RbSc(SO4)2 [P-3] | r²SCAN, of the electrons alone, at long wavelengths | refractive index n 1.591 | double refraction 0.034; vs measured: RbSc(SO4)2 (phase not stated): refractive index 1.549 (single crystal, at 589 nm, least principal value)
Sm2Hf2O7 [Fd-3m] | r²SCAN, of the electrons alone, at long wavelengths | refractive index n 2.065 | double refraction 0.000
MgBe4S5 [I-4] | r²SCAN, of the electrons alone | refractive index n 2.170 | double refraction 0.004
ZrTiO4 [P2/c] | r²SCAN, of the electrons alone, at long wavelengths | refractive index n 2.380 | double refraction 0.164; vs measured: ZrTiO4 (Pbcn): refractive index 2.2 (film, at 500 nm)
Cs<sub>2</sub>O<sub>13</sub>Se<sub>3</sub>Y<sub>2</sub> [C2/c] | r²SCAN, of the electrons alone, at long wavelengths | refractive index n 1.660 | double refraction 0.083
defect chalcopyrite mercury selenogallate | r²SCAN, of the electrons alone, at long wavelengths | refractive index n 2.744 | double refraction 0.062
ScBO<sub>3</sub> (scandium orthoborate) [C2/c] | r²SCAN, of the electrons alone, at long wavelengths | refractive index n 1.956 | double refraction 0.024; vs measured: ScBO3 (R-3c): refractive index 1.78 (at 589 nm, least principal value, handbook value in mineralogists' notation)
Cs<sub>8</sub>F<sub>48</sub>SbTa<sub>7</sub> [R-3] | r²SCAN, of the electrons alone, at long wavelengths | refractive index n 1.458 | double refraction 0.018
defect chalcopyrite cadmium aluminum selenide [I-4] | r²SCAN, of the electrons alone, at long wavelengths | refractive index n 2.352 | double refraction 0.023
samarium bismuth vanadium oxide SmBiV<sub>2</sub>O<sub>8</sub> [I-4m2] | PBEsol, of the electrons alone, at long wavelengths | refractive index n 2.241 | double refraction 0.295
AgGaGeSe4 [I-4] | r²SCAN, of the electrons alone, at long wavelengths | refractive index n 2.665 | double refraction 0.030
gallium sulfide Ga<sub>3</sub>S<sub>4</sub> [Pnnm] | r²SCAN, of the electrons alone, at long wavelengths | refractive index n 2.383 | double refraction 0.088
copper tin tungsten selenide Cu<sub>6</sub>SnWSe<sub>8</sub> [F-43m] | r²SCAN, of the electrons alone, at long wavelengths | refractive index n 3.041 | double refraction 0.000
chromium manganese phosphide CrMn<sub>2</sub>P<sub>12</sub> [C2/c] | r²SCAN, of the electrons alone, at long wavelengths | refractive index n 4.653 | double refraction 0.182
terbium indium tantalum oxide TbInTa<sub>2</sub>O<sub>8</sub> [P2] | r²SCAN, of the electrons alone, at long wavelengths | refractive index n 2.098 | double refraction 0.088
AlTaO<sub>4</sub> (aluminum orthotantalate) [I4<sub>1</sub>md] | r²SCAN, of the electrons alone, at long wavelengths | refractive index n 2.076 | double refraction 0.027
AlPS4 [P-42c] | r²SCAN, of the electrons alone | refractive index n 1.957 | double refraction 0.060
lanthanum beryllium oxide La<sub>2</sub>BeO<sub>4</sub> [Pnma] | r²SCAN, of the electrons alone, at long wavelengths | refractive index n 1.965 | double refraction 0.085
lithium dysprosium titanium oxide LiDyTi<sub>2</sub>O<sub>6</sub> [Pmc2<sub>1</sub>] | r²SCAN, of the electrons alone, at long wavelengths | refractive index n 2.248 | double refraction 0.079
rutile-type zirconium oxide [P4<sub>2</sub>/mnm] | r²SCAN, of the electrons alone, at long wavelengths | refractive index n 2.161 | double refraction 0.130; vs measured: ZrO2 (baddeleyite, P21/c): size of the birefringence 0.07 (greatest minus least index); ZrO2 (phase not stated): refractive index 2.1 (at 633 nm)
α-trilithium antimonide | r²SCAN, of the electrons alone, at long wavelengths | refractive index n 2.676 | double refraction 0.053
C<sub>2</sub>CaNa<sub>2</sub>O<sub>6</sub> [P1] | r²SCAN, of the electrons alone, at long wavelengths | refractive index n 1.551 | double refraction 0.152; vs measured: C2CaNa2O6 (nyerereite, Cmc21): refractive index 1.533 (at 589 nm, middle principal value)
cubic perovskite F<sub>3</sub>HgRb | r²SCAN, of the electrons alone, at long wavelengths | refractive index n 1.661 | double refraction 0.000
cadmium hafnium fluoride CdHfF<sub>6</sub> [R-3] | r²SCAN, of the electrons alone, at long wavelengths | refractive index n 1.457 | double refraction 0.011